DFT results

compound & space group & system & method & remark & result & measured \\
\hline
trigonal Ga3AlAsSb3 & No. 156 & uniaxial strain ∥ [11-20]: -1% & PET-OMAD-S (machine-learned potential) & - & lowest optical phonon at the zone centre (negative if imaginary) 36.95 cm⁻¹ & - \\
MoWS4 & P-6m2 & - & HSE06+D3(BJ) & - & volume 16.7 Å³ per atom & - \\
PdSb2 & Pnnm & +2.4% uniaxial strain along [010] & PET-OMAD-S (machine-learned potential) & without LO-TO splitting & highest zone-center phonon frequency 196 cm⁻¹ & - \\
tetragonal CuIn3Sb2Te2 & No. 115 & - & rev-vdW-DF2 & without LO-TO splitting & highest zone-center phonon frequency 174 cm⁻¹ & - \\
cubic GeF4 & No. 217 & under 4 GPa pressure & r2SCAN+D3(BJ) & doubtful: two programs disagree under rVV10 & lowest optical phonon at the zone centre (negative if imaginary) 162.0 cm⁻¹ & - \\
monoclinic K2Cd2SSe2 & No. 12 & - & PBEsol & - & shear modulus (Hill average) 8.11 GPa; Young's modulus (Hill average) 21.56 GPa; Poisson's ratio (Hill average) 0.329; longitudinal speed of sound in a polycrystal 2.811 km/s; transverse speed of sound in a polycrystal 1.419 km/s & - \\
orthorhombic Pb4SSe2Te & No. 65 & - & r²SCAN & doubtful & hole mass (harmonic mean over directions) 0.134 m_e & - \\
rhombohedral NaRhTe2 & No. 166 & - & HSE06 & - & calculated band gap 0.68 eV & - \\
orthorhombic V5Cu & No. 65 & - & SOGGA11 & - & volume 14.1 Å³ per atom & - \\
trigonal In2GaAlP4 & No. 156 & - & r²SCAN & without LO-TO splitting & highest zone-center phonon frequency 435 cm⁻¹ & - \\
orthorhombic Ga3Al2AsSb4 & No. 44 & - & optB88-vdW & doubtful: it includes the strain energy of another functional's geometry & formation energy -0.23 eV per atom & - \\
L21 MnRh2Al & - & - & PET-OMat-S (machine-learned potential) & - & formation energy -0.69 eV per atom & - \\
orthorhombic PdP2O6 & No. 53 & - & HSE06 & - & calculated smallest direct gap 4.077 eV & - \\
Al2AsSb & P3m1 & at 1 GPa & r²SCAN & - & lattice constant a 4.158 Å; lattice constant c 6.871 Å; density 4.047 g/cm³; mean distance to the nearest neighbour 2.509 Å; shortest distance from Al to its first shell of neighbours 2.461 Å; longest distance from Al to its first shell of neighbours 2.660 Å & - \\
cubic LuNi4Ge & No. 216 & - & PET-OMat-S (machine-learned potential) & - & lowest optical phonon at the zone centre (negative if imaginary) -32.77 cm⁻¹ & - \\
orthorhombic CsHO & No. 36 & +3% (001) biaxial strain, out-of-plane dimension fixed & r2SCAN+D3(BJ) & - & lowest optical phonon at the zone centre (negative if imaginary) 47.25 cm⁻¹; mean electronic relative permittivity 2.711; long-wavelength refractive index (mean over directions) 1.647 & - \\
tetragonal SiO2 & No. 122 & - & r²SCAN & without LO-TO splitting & highest zone-center phonon frequency 1131 cm⁻¹ & SiO2 (P42/mnm): highest zone-centre phonon = 966.2 cm⁻¹ (Raman) \\
tetragonal Ba3Ti2S6 & No. 139 & - & PET-OMat-S (machine-learned potential) & - & formation energy -1.74 eV per atom & - \\
anti-ThCr2Si2-type Gd2BiO2 & - & +1% [001] uniaxial strain, lateral dimensions fixed & MACE-MPA-0 (machine-learned potential) & without LO-TO splitting & highest zone-center phonon frequency 496 cm⁻¹ & - \\
monoclinic SrPb2O2I2 & No. 12 & (001) in-plane biaxial strain of +1% & r2SCAN+rVV10 & - & energy relative to the unstrained cell 1.146 meV/atom; mean in-plane stress, positive in tension 0.663 GPa & - \\
monoclinic La3Pt6Cu2Au & No. 12 & - & PBEsol & - & volume 18.2 Å³ per atom & - \\
tetragonal CaAg3Ga & No. 107 & keeping the SrAg3Ga lattice & r²SCAN & - & resistivity times mean free path, ρλ (along c) 25.07 10⁻¹⁶ Ω m² & - \\
trigonal NbBrCl & No. 156 & - & r2SCAN+D3(BJ) & - & density of states within about 0.2 eV of the Fermi level 0.439 states/eV per atom; mean Fermi velocity 5.376 10⁵ m/s & - \\
Ag2AlGaSSe3 & P1 & - & r2SCAN+D3(BJ)-ATM+SOC & - & volume 23.4 Å³ per atom & - \\
ZrTiC & C2/m & - & PBEsol & - & electron-phonon coupling constant λ 0.333; electrons' mean free path at 300 K 5.650 nm & - \\
rhombohedral YNiSi2 & No. 166 & - & HSE06 & - & formation energy -0.85 eV per atom & - \\
ZrSe3 & P21/m & -1.5% biaxial strain in the (001) plane & r2SCAN+D3(BJ) & without LO-TO splitting & highest zone-center phonon frequency 301 cm⁻¹ & unstrained ZrSe3 (ZrSe3 type, P21/m): highest zone-centre phonon = 302 cm⁻¹ (Ag mode, Se-Se pair stretch, Raman) \\
tetragonal LiCuGa2Se4 & No. 121 & uniaxial strain ∥ [100]: -0.5% & HSE06 & - & volume 22.5 Å³ per atom & - \\
orthorhombic WO3 & No. 60 & under 3 GPa pressure & HSE06 & doubtful: two programs disagree under PBEsol & calculated smallest direct gap 2.882 eV & WO3 (P21/c) at ambient pressure: smallest direct gap = 3.5 eV (direct optical gap, photoelectrochemical) \\
beta-WSi2 & - & uniaxial strain ∥ [11-20]: -0.8% & N12 & - & lowest optical phonon at the zone centre (negative if imaginary) 140.2 cm⁻¹ & - \\
tetragonal AgHg2GaS4 & No. 121 & (001) in-plane biaxial strain of -1% & HISS+SOC & without LO-TO splitting & highest zone-center phonon frequency 355 cm⁻¹ & - \\
rhombohedral Mo2Cr3Fe & No. 166 & - & PET-OMat-S (machine-learned potential) & without LO-TO splitting & highest zone-center phonon frequency 374 cm⁻¹ & - \\